First-principles data

In the lab, CuCl (F-43m) shows a band gap of 3.4 eV (direct). At the LDA level, β-copper(I) chloride shows a computed smallest valence-to-conduction band gap at the same k-point of 0.484 eV.
At the HSE06@PBE level, monoclinic AlGa$_5$P$_5$As in Cm (-1% biaxial strain in the (001) plane) shows a computed smallest valence-to-conduction band gap at the same k-point of 1.574 eV.
According to PBEsol0, monoclinic ordered Hf$_{0.5}$Ti$_{0.5}$O$_2$ in Pc has a computed smallest valence-to-conduction band gap at the same k-point of 5.223 eV.
As measured, W0.75Mo0.25S2 (alloy, P63/mmc) has a band gap of 2.27 eV (1 layer, 300 K, scanning tunnelling spectroscopy). According to PBE+D3(BJ), hexagonal ordered W$_{0.75}$Mo$_{0.25}$S$_2$ in P$\bar{6}$m2 (-2.25% biaxial strain in the (0001) plane, other dimensions held) has a computed smallest valence-to-conduction band gap at the same k-point of 1.772 eV.
In the lab, Mg0.5Zn0.5O (alloy, P63mc) shows a band gap of 4.5 eV (film). According to PBE0@PBE, trigonal ordered Mg$_{0.5}$Zn$_{0.5}$O in P3m1 has a computed smallest valence-to-conduction band gap at the same k-point of 4.220 eV.
At the LDA level, monoclinic ordered Mo$_{0.5}$W$_{0.5}$Te$_2$ in C2/m (+1.2% uniaxial strain along [010]) shows a computed smallest valence-to-conduction band gap at the same k-point of 0.974 eV.
At the GW (G0W0@PBE) level, Sc2GaN3 in P-3m1 (+1% biaxial strain in the (0001) plane) shows a computed smallest valence-to-conduction band gap at the same k-point of 3.064 eV.
When MgSe (zinc blende, F-43m) is measured, the band gap is 4.05 eV (300 K). At the GW (G0W0@PBE) level, wurtzite MgSe in P63mc shows a computed smallest valence-to-conduction band gap at the same k-point of 4.058 eV.
At the r²SCAN level, monoclinic Ag$_2$H$_2$OS in Pm shows a computed smallest valence-to-conduction band gap at the same k-point of 0.331 eV.
At the HSE03 level, monoclinic ordered Sn$_{0.125}$Si$_{0.875}$ in Pm shows a computed smallest valence-to-conduction band gap at the same k-point of 0.487 eV.
According to HSEsol, cubic sodium oxide in Pn$\bar{3}$m (on the lattice of Ag2O) has a computed smallest valence-to-conduction band gap at the same k-point of 2.026 eV.
According to HSE06@PBE, orthorhombic ordered SrZr$_{0.5}$Hf$_{0.5}$O$_3$ in Amm2 (started as Amm2) has a computed smallest valence-to-conduction band gap at the same k-point of 5.802 eV.
According to HSE06@PBE, hexagonal ordered In$_{0.5}$Ga$_{0.5}$S in P$\bar{6}$m2 has a computed smallest valence-to-conduction band gap at the same k-point of 1.819 eV.
According to HSE06@PBE, orthorhombic ordered Na$_{0.5}$Li$_{0.5}$MgF$_3$ in Amm2 (at 5 GPa) has a computed smallest valence-to-conduction band gap at the same k-point of 9.851 eV.
At the PBEsol level, Ga4AlP4As in Imm2 (-1.6% biaxial strain in the (001) plane) shows a computed smallest valence-to-conduction band gap at the same k-point of 1.442 eV.
According to PBEsol, monoclinic Zn$_2$Mg$_5$O$_7$ in C2/m (+4.5% uniaxial strain along [010], other dimensions held) has a computed smallest valence-to-conduction band gap at the same k-point of 3.228 eV.